Simulation summary

With r2SCAN, harmonic, we obtain for Th$_2$NiC [Cmcm] a minimum optical phonon frequency at q = 0 (r2SCAN, imaginary given as negative) of 51 cm^-1, a r2SCAN frequency of the highest-lying Γ phonon before the LO-TO correction of 385 cm^-1, a lowest wavenumber of the cell-doubling phonons calculated with r2SCAN (negative if imaginary) of 21 cm^-1, a r²SCAN minimum phonon frequency (negative if imaginary, otherwise set to 0) of 0 cm^-1, a highest r2SCAN phonon frequency of 406 cm^-1 and an average phonon frequency (r2SCAN) of 158 cm^-1.
With r2SCAN, harmonic, we obtain for TiTa$_2$B$_4$ [Immm] a minimum optical phonon frequency at q = 0 (r2SCAN, imaginary given as negative) of 154 cm^-1, a r2SCAN frequency of the highest-lying Γ phonon before the LO-TO correction of 863 cm^-1, a lowest wavenumber of the cell-doubling phonons calculated with r2SCAN (negative if imaginary) of 93 cm^-1, a r²SCAN minimum phonon frequency (negative if imaginary, otherwise set to 0) of 0 cm^-1, a highest r2SCAN phonon frequency of 874 cm^-1 and an average phonon frequency (r2SCAN) of 449 cm^-1.
Calculations on MnPtAl [P63/mmc] with r2SCAN, harmonic yield a minimum optical phonon frequency at q = 0 (r2SCAN, imaginary given as negative) of 74 cm^-1, a r2SCAN frequency of the highest-lying Γ phonon before the LO-TO correction of 340 cm^-1, a lowest wavenumber of the cell-doubling phonons calculated with r2SCAN (negative if imaginary) of 48 cm^-1, a r²SCAN minimum phonon frequency (negative if imaginary, otherwise set to 0) of 0 cm^-1, a highest r2SCAN phonon frequency of 354 cm^-1 and an average phonon frequency (r2SCAN) of 183 cm^-1.
Calculations on ThPt [Cmcm] with r2SCAN, harmonic yield a minimum optical phonon frequency at q = 0 (r2SCAN, imaginary given as negative) of 61 cm^-1, a r2SCAN frequency of the highest-lying Γ phonon before the LO-TO correction of 119 cm^-1, a lowest wavenumber of the cell-doubling phonons calculated with r2SCAN (negative if imaginary) of 26 cm^-1, a r²SCAN minimum phonon frequency (negative if imaginary, otherwise set to 0) of 0 cm^-1, a highest r2SCAN phonon frequency of 136 cm^-1 and an average phonon frequency (r2SCAN) of 86 cm^-1.
With r2SCAN, harmonic, we obtain for Ti$_2$SnO$_6$ [P4$_2$/mnm] a minimum optical phonon frequency at q = 0 (r2SCAN, imaginary given as negative) of -63 cm^-1, a r2SCAN frequency of the highest-lying Γ phonon before the LO-TO correction of 793 cm^-1, a lowest wavenumber of the cell-doubling phonons calculated with r2SCAN (negative if imaginary) of -67 cm^-1, a r²SCAN minimum phonon frequency (negative if imaginary, otherwise set to 0) of -67 cm^-1 and a highest r2SCAN phonon frequency of 798 cm^-1.
With r2SCAN, harmonic, we obtain for Ta$_3$GaN [Cmcm] a minimum optical phonon frequency at q = 0 (r2SCAN, imaginary given as negative) of 86 cm^-1, a r2SCAN frequency of the highest-lying Γ phonon before the LO-TO correction of 611 cm^-1, a lowest wavenumber of the cell-doubling phonons calculated with r2SCAN (negative if imaginary) of 52 cm^-1, a r²SCAN minimum phonon frequency (negative if imaginary, otherwise set to 0) of 0 cm^-1, a highest r2SCAN phonon frequency of 630 cm^-1 and an average phonon frequency (r2SCAN) of 231 cm^-1.
Calculations on Li3RhAl4 [I4/mmm] with r2SCAN, harmonic yield a minimum optical phonon frequency at q = 0 (r2SCAN, imaginary given as negative) of 134 cm^-1, a r2SCAN frequency of the highest-lying Γ phonon before the LO-TO correction of 468 cm^-1, a lowest wavenumber of the cell-doubling phonons calculated with r2SCAN (negative if imaginary) of 47 cm^-1, a r²SCAN minimum phonon frequency (negative if imaginary, otherwise set to 0) of 0 cm^-1, a highest r2SCAN phonon frequency of 485 cm^-1 and an average phonon frequency (r2SCAN) of 293 cm^-1.
With r2SCAN, harmonic, we obtain for Zr$_3$NbC$_4$ [R-3m] a minimum optical phonon frequency at q = 0 (r2SCAN, imaginary given as negative) of 113 cm^-1, a r2SCAN frequency of the highest-lying Γ phonon before the LO-TO correction of 685 cm^-1, a lowest wavenumber of the cell-doubling phonons calculated with r2SCAN (negative if imaginary) of 76 cm^-1, a r²SCAN minimum phonon frequency (negative if imaginary, otherwise set to 0) of 0 cm^-1, a highest r2SCAN phonon frequency of 685 cm^-1 and an average phonon frequency (r2SCAN) of 375 cm^-1.
With r2SCAN, harmonic, we obtain for NaPd$_3$H$_2$ [Cmmm] a minimum optical phonon frequency at q = 0 (r2SCAN, imaginary given as negative) of -54 cm^-1, a r2SCAN frequency of the highest-lying Γ phonon before the LO-TO correction of 937 cm^-1, a lowest wavenumber of the cell-doubling phonons calculated with r2SCAN (negative if imaginary) of -110 cm^-1, a r²SCAN minimum phonon frequency (negative if imaginary, otherwise set to 0) of -110 cm^-1 and a highest r2SCAN phonon frequency of 974 cm^-1.
With r2SCAN, harmonic, we obtain for NaCl [P63/mmc] a minimum optical phonon frequency at q = 0 (r2SCAN, imaginary given as negative) of 87 cm^-1, a r2SCAN frequency of the highest-lying Γ phonon before the LO-TO correction of 200 cm^-1, a lowest wavenumber of the cell-doubling phonons calculated with r2SCAN (negative if imaginary) of 21 cm^-1, a r²SCAN minimum phonon frequency (negative if imaginary, otherwise set to 0) of 0 cm^-1, a highest r2SCAN phonon frequency of 260 cm^-1 and an average phonon frequency (r2SCAN) of 147 cm^-1. When NaCl (Fm-3m) is measured, the highest zone-centre phonon is 164 cm⁻¹ (film, far-infrared transmission).
Calculations on ZrSnO$_4$ [P2/c] with r2SCAN, harmonic yield a minimum optical phonon frequency at q = 0 (r2SCAN, imaginary given as negative) of 134 cm^-1, a r2SCAN frequency of the highest-lying Γ phonon before the LO-TO correction of 750 cm^-1, a lowest wavenumber of the cell-doubling phonons calculated with r2SCAN (negative if imaginary) of 71 cm^-1, a r²SCAN minimum phonon frequency (negative if imaginary, otherwise set to 0) of 0 cm^-1, a highest r2SCAN phonon frequency of 757 cm^-1 and an average phonon frequency (r2SCAN) of 370 cm^-1.
Calculations on InTeS [P2$_1$/c] with r2SCAN+rVV10, harmonic yield a minimum optical phonon frequency at q = 0 (r2SCAN, imaginary given as negative) of -15 cm^-1, a r2SCAN frequency of the highest-lying Γ phonon before the LO-TO correction of 322 cm^-1, a lowest wavenumber of the cell-doubling phonons calculated with r2SCAN (negative if imaginary) of -21 cm^-1, a r²SCAN minimum phonon frequency (negative if imaginary, otherwise set to 0) of -21 cm^-1 and a highest r2SCAN phonon frequency of 326 cm^-1.
With r2SCAN, harmonic, we obtain for Hf2CSb [P63/mmc] a minimum optical phonon frequency at q = 0 (r2SCAN, imaginary given as negative) of 59 cm^-1, a r2SCAN frequency of the highest-lying Γ phonon before the LO-TO correction of 557 cm^-1, a lowest wavenumber of the cell-doubling phonons calculated with r2SCAN (negative if imaginary) of 36 cm^-1, a r²SCAN minimum phonon frequency (negative if imaginary, otherwise set to 0) of 0 cm^-1, a highest r2SCAN phonon frequency of 557 cm^-1 and an average phonon frequency (r2SCAN) of 231 cm^-1.
Calculations on Ba$_8$P$_5$H [I-4] (element: H) with r2SCAN+rVV10, harmonic yield a minimum optical phonon frequency at q = 0 (r2SCAN, imaginary given as negative) of 31 cm^-1, a r2SCAN frequency of the highest-lying Γ phonon before the LO-TO correction of 392 cm^-1, a lowest wavenumber of the cell-doubling phonons calculated with r2SCAN (negative if imaginary) of 32 cm^-1, a r²SCAN minimum phonon frequency (negative if imaginary, otherwise set to 0) of 0 cm^-1, a highest r2SCAN phonon frequency of 434 cm^-1 and an average phonon frequency (r2SCAN) of 134 cm^-1.
Calculations on MnCo3Ge2 [P-3m1] with r2SCAN, harmonic yield a minimum optical phonon frequency at q = 0 (r2SCAN, imaginary given as negative) of 154 cm^-1, a r2SCAN frequency of the highest-lying Γ phonon before the LO-TO correction of 286 cm^-1, a lowest wavenumber of the cell-doubling phonons calculated with r2SCAN (negative if imaginary) of 87 cm^-1, a r²SCAN minimum phonon frequency (negative if imaginary, otherwise set to 0) of 0 cm^-1, a highest r2SCAN phonon frequency of 309 cm^-1 and an average phonon frequency (r2SCAN) of 202 cm^-1.
With r2SCAN+rVV10, harmonic, we obtain for As$_2$TeS$_2$ [C2/m] a minimum optical phonon frequency at q = 0 (r2SCAN, imaginary given as negative) of -65 cm^-1, a r2SCAN frequency of the highest-lying Γ phonon before the LO-TO correction of 331 cm^-1, a lowest wavenumber of the cell-doubling phonons calculated with r2SCAN (negative if imaginary) of -74 cm^-1, a r²SCAN minimum phonon frequency (negative if imaginary, otherwise set to 0) of -74 cm^-1 and a highest r2SCAN phonon frequency of 341 cm^-1.